DFT results

Pb2Si3Ge [P-6m2]
functional: PET-OMat-S (machine-learned potential)
E_form: 0.4 eV per atom

HfC, (001) film, about 14 Å thick, with Nb for the outermost Hf
functional: GGA-PBEsol
average DOS within approximately ±0.2 eV of the Fermi level: 0.200 states/eV per atom

RuO2 [Pa-3]
functional: AM05
average DOS within approximately ±0.4 eV of the Fermi level: 0.484 states/eV per atom

TiMoS2Se2 [P3m1], neutral Ti-on-Mo antisite, 24-atom cell, from the pure elements
functional: LDA
remark: doubtful: it includes the strain energy of another functional's geometry
defect formation energy: -0.6 eV

(111)-oriented strontium dihydride surface [Fm-3m, No. 225], slab thickness = 16.9 Å
functional: WC
remark: doubtful: it includes the strain energy of another functional's geometry
γ_surf: 0.3 J/m2

Cu2PbO2 [C2/c], Zn substituting for Cu (site 2 of 2), 12.5% Zn
functional: GGA-PBE
a-axis lattice constant: 8.330 Å
cell length b: 8.399 Å
cell parameter along the c axis: 6.087 Å
mean dopant–neighbour distance over the 2 closest atoms: 1.934 Å
relative change in volume per atom: 0.771 %

(10-10)-oriented hcp elemental cadmium surface, slab thickness = 15.2 Å
functional: WC
computed electronic band gap: 0.0 eV
measured: bulk Cd (P63/mmc): band gap 0 eV (a metal, no gap)

TaWMo2Si8 [Pmmm]
functional: MACE-MPA-0 (machine-learned potential)
E_form: -0.5 eV per atom

Ti3SeS2 [Cm, No. 8], Zr_Ti defect (next to 3 S and 3 Se), substituted fraction x = 1/18
functional: MACE-MPA-0 (machine-learned potential)
substitutional energy: -0.1 eV

KPbP [Imma, No. 74]
functional: PET-OMat-S (machine-learned potential)
ΘD (elastic): 173.7 K

ordered Cd0.5Zn0.5S0.2Te0.8 [P1, No. 1], Vac_Zn^{×} defect (site 5 of 5), 40-atom supercell, referenced to the pure elements
functional: GGA-PBEsol
remark: doubtful
defect formation energy: 1.9 eV

(11-20)-oriented InGaAlP3 surface [P3m1, No. 156], slab thickness = 7.9 Å
functional: WC
E_vac − E_VBM: 5.4 eV

(100)-oriented IrPtSi2 surface [Pmn21, No. 31], slab thickness = 3.5 Å
functional: r²SCAN
γ_surf: 1.5 J/m2

LiMnAsO4 [I-4], (100) surface, 12.4 Å film
functional: GGA-PBE
γ_surf: 0.5 J/m2

HfSnSi2O8 [Immm]
functional: MACE-MPA-0+D3(BJ) (machine-learned potential)
V/N: 10 Å^3/atom

MgCdZn2O4 [Amm2]
functional: r²SCAN
E_form: -1.8 eV per atom